Calculated properties

SevenNet-0 (machine-learned potential) run on Gd4SnPTe2 in P2/m finished: bulk modulus = 63 GPa
SevenNet-l3i5 (machine-learned potential) run on LaNi2In in P63/mmc finished: elastic Debye temperature = 220.9 K
PBEsol run on Pb2CdSnS4 in Imm2 finished: volume = 23.8 Å³/atom
PET-OMAD-S (machine-learned potential) run on Au4Ga3Sb3 in P3m1 finished: volume = 21.6 Å³/atom
LDA run on K3AsS4 in I-43m finished: hole mass (harmonic mean over directions) = 1.289 m_e
PBEsol run on Ba2Ca2Ag4BiSb3 in Cm finished: density = 6.869 g/cm³, mean distance to the nearest neighbour = 2.949 Å, lattice constant a = 18.58 Å, lattice constant b = 4.778 Å, lattice constant c = 8.273 Å, β of the conventional cell = 116.4 °
PBEsol run on Y3Au2Ag3 in P-62m, +3% uniaxial strain along [11-20], other dimensions held finished: density of states within about 0.2 eV of the Fermi level = 0.604 states/eV per atom, energy relative to the unstrained cell = 7.471 meV/atom, uniaxial stress, positive in tension = 3.616 GPa
PBEsol run on PbSn2CdTe4 in Pmm2, on the lattice of PbSn2ZnTe4 finished: density of states within about 0.2 eV of the Fermi level = 0.124 states/eV per atom
HSE06 run on Rb2SiSb2 in Ibam finished: elastic Debye temperature = 144.0 K
r2SCAN run on Ta4InSnC2 in P-6m2 finished: formation energy = -0.44 eV/atom
HSE06 run on CdSiO3 (cadmium metasilicate) in R-3, lattice parameters set to ZnSiO3 values finished: theoretical band gap = 5.48 eV [lab value: unstrained CdSiO3 (P21/c): band gap 5.1 eV (powder, 10 K, synchrotron UV-VUV luminescence excitation edge)]
PET-OMat-S (machine-learned potential) run on NbPt6Ga in P4/mmm finished: elastic constant C44 = 85.63 GPa, Poisson's ratio (Hill average) = 0.340, longitudinal speed of sound in a polycrystal = 4.275 km/s, transverse speed of sound in a polycrystal = 2.105 km/s, elastic Debye temperature = 281.0 K
PBEsol run on ordered Y2Te0.75Se0.25 in Amm2 finished: density = 6.360 g/cm³, mean distance to the nearest neighbour = 3.034 Å, lattice constant a = 6.027 Å, lattice constant b = 6.027 Å, lattice constant c = 16.86 Å, mean distance from the Y site to its first shell of neighbours = 3.086 Å
PBEsol run on Gd2Si2O7 (gadolinium pyrosilicate) in C2/m (remark: doubtful) finished: hole mass (harmonic mean over directions) = 1.267 m_e
HSE06 run on Cd3GeS3Te in Amm2, (001)-plane biaxial strain: -4.5%, cell clamped out of plane finished: electron effective mass = 0.33 m_e
HSE06 run on Rb3SF in Pm-3m finished: volume = 30.4 Å³/atom
rVV10 run on MnCo2Tl3 in P4/mmm finished: density of states within about 0.2 eV of the Fermi level = 0.985 states/eV per atom, spin polarisation near the Fermi level = -52.50 %, largest spin moment on one atom = 3.595 μB
r2SCAN run on SnSi2O6 in C222, -2.4% (001) biaxial strain finished: hole mass (harmonic mean over directions) = 1.842 m_e, energy relative to the unstrained cell = 5.922 meV/atom, mean in-plane stress, positive in tension = -2.315 GPa
LDA run on EuCuSF in P4/nmm, -1% [001] uniaxial strain finished: largest spin moment on one atom = 6.737 μB
r2SCAN run on Al2GaP2As in I4mm finished: lattice constant a = 3.631 Å, lattice constant c = 15.48 Å, density = 4.241 g/cm³, mean distance to the nearest neighbour = 2.534 Å
HSE06 run on RbKSrCr2O8 in R3m, +3% (0001) biaxial strain finished: theoretical smallest direct gap = 4.599 eV, energy relative to the unstrained cell = 5.975 meV/atom, mean in-plane stress, positive in tension = 1.938 GPa
revTPSS run on TaAg5 in P-62m finished: density of states within about 0.2 eV of the Fermi level = 0.434 states/eV per atom
LDA run on Pt3Cu4Sn in C2/m finished: density of states within about 0.2 eV of the Fermi level = 0.333 states/eV per atom
r²SCAN+rVV10 run on SiTe (silicon monotelluride) in Cmc2_1, +1.5% [001] uniaxial strain finished: lattice constant a = 3.842 Å, lattice constant c = 4.126 Å, density = 4.447 g/cm³, mean distance to the nearest neighbour = 2.462 Å, shortest distance from Te to its first shell of neighbours = 2.540 Å, longest distance from Te to its first shell of neighbours = 2.540 Å